Calculated properties

YCu2Ge2 (I4/mmm) was studied in r²SCAN+rVV10, where its enthalpy of formation equals -0.57 eV/atom.

Within r²SCAN, ZrNiAl (No. 189) is found to have a ρ of 6.18 g/cc, a decomposition energy (negative if stable) of -63 meV atom⁻¹, a cohesive energy Ec of 5.32 eV/atom and a DOS(EF) of 0.34 per eV per atom.

Lu2RuHg (No. 123) was studied in r²SCAN, where its enthalpy of formation equals -0.58 eV/atom.

Within r²SCAN, LiInBr2 (No. 122) is found to have an enthalpy of formation of -1.19 eV/atom.

Pd2B (P-3m1) was studied in r²SCAN, where its net magnetic moment μ equals 0.00 Bohr magnetons per atom.

KSbP2S6 (No. 19) was studied in r²SCAN, where its electronic part of the relative permittivity (εel) equals 5.73.

cubic CaAuBi was studied in r²SCAN, where its enthalpy of formation equals -0.82 eV/atom.

Within r²SCAN, KCuSe (No. 194) is found to have an enthalpy of formation of -0.81 eV/atom.

ZnPdPt2O6 (No. 65) was studied in PBEsol, quasi-harmonic to first order, where its direction-averaged linear CTE at 300 K from PBEsol equals 6.1 10⁻⁶/K, its average αL (PBEsol, 300–1000 K) equals 7.6 10⁻⁶/K and its thermodynamic Gruneisen parameter γth from PBEsol at T = 300 K equals 1.40.

SrAgPb (No. 194) (wavelength: 633, thickness: 10) was studied in r²SCAN+rVV10, for the best-conducting or the mean polarisation, where its first plasmon energy Ep (best-conducting or mean polarisation) equals 5.99 eV.

Within r²SCAN, Na5Li4NS3 (No. 215) is found to have a ρ of 1.89 g/cc, a decomposition energy (negative if stable) of 140 meV atom⁻¹ and a cohesive energy Ec of 2.86 eV/atom.

Within r²SCAN, GaAl(PO4)2 (No. 5) is found to have an enthalpy of formation of -2.58 eV/atom.

Li2Mo3Ir15 (No. 12) was studied in r²SCAN, where its net magnetic moment μ equals 0.00 Bohr magnetons per atom.

Within r²SCAN+rVV10, CsPt2Se3 (R-3m) is found to have an average volume per atom of 27.9 Å³/atom.

CsPtHg (No. 11) was studied in a learned potential, on a structure that the potential relaxed and DFT didn't, where its MLIP-relaxed volume (no DFT relaxation) equals 30.07 Å³/atom, its MLIP formation energy (MLIP-relaxed structure, no DFT relaxation) equals -0.103 eV/atom and its ΔE_MLIP vs. competing phases (MLIP-relaxed, not DFT-relaxed) equals 92 meV atom⁻¹.

Nb2BP2O10(PO4) (No. 1) was studied in r²SCAN, where its calculated band gap equals 4.12 eV.

Within r²SCAN, for the best-conducting or the mean polarisation, RbMoO3 (Pm-3m) is found to have a first plasmon energy Ep (best-conducting or mean polarisation) of 2.04 eV.

AgBiF4 (No. 166) was studied in r²SCAN, where its enthalpy of formation equals -2.08 eV/atom.

Within r²SCAN+rVV10, from the optical spectrum, KSbTe (No. 67) is found to have a ħω_p (Drude) of 6.15 eV.

Within r²SCAN, Ca3Hg4Po (No. 166) is found to have a calculated band gap of 0.00 eV.

Ba2PdTiO6 (Fm-3m) was studied in r²SCAN, where its ρ equals 6.80 g/cc, its decomposition energy (negative if stable) equals 41 meV atom⁻¹ and its cohesive energy Ec equals 5.49 eV/atom.

Within r²SCAN+rVV10, at 0 K, by one route, K2TiO2F2 (Fmm2) is found to have a Ps of 25.0 μC cm⁻².

Within GGA-PBE, Ru3Rh3Sn2B (P-62m) is found to have a calculated band gap of 0.00 eV.

In the lab, BiSeI (Pnma) shows a highest zone-centre phonon of 181 cm⁻¹ (film, Raman). bismuth selenide iodide (BiSeI) (No. 11) was studied in r²SCAN+rVV10 (remark: without LO-TO splitting), where its maximum zone-center phonon frequency (no LO-TO splitting) equals 173 cm⁻¹.

YbCd3 (No. 194) was studied in BEEF-vdW, where its net magnetic moment μ equals 0.00 Bohr magnetons per atom.

Within r²SCAN, Rh3H8 (Pm-3m) is found to have a net magnetic moment μ of 0.00 Bohr magnetons per atom.

Within HSE, GeC4 (I41/a) is found to have a calculated minimum direct band gap of 3.94 eV.

Within r²SCAN+rVV10, Tl3SeI (No. 63) is found to have a CBM effective mass of 0.29 m0.

Within optB86b-vdW, W2Se3S (No. 187) is found to have an enthalpy of formation of -0.62 eV/atom.

Within r²SCAN+rVV10, KBiP2S6 (No. 4) is found to have a ρ of 3.49 g/cc, a decomposition energy (negative if stable) of -24 meV atom⁻¹ and a cohesive energy Ec of 3.54 eV/atom.

Sn2OF2 (C2/m) was studied in the Bethe-Salpeter equation (on r²SCAN's bands), where its total oscillator strength f_tot of the first bright exciton equals 2.24 per nm³, its E(S1) − E(T1) equals 425.6 meV, its oscillator strength of the first bright exciton along its strongest polarization direction equals 6.7 per nm³, its BSE-calculated electron–hole binding energy of the lowest-lying spin-singlet exciton equals 0.351 eV and its E(first bright exciton) − E(S1) equals 0.000 meV.

AuScS2 (No. 194) was studied in r²SCAN+rVV10, where its average volume per atom equals 22.4 Å³/atom.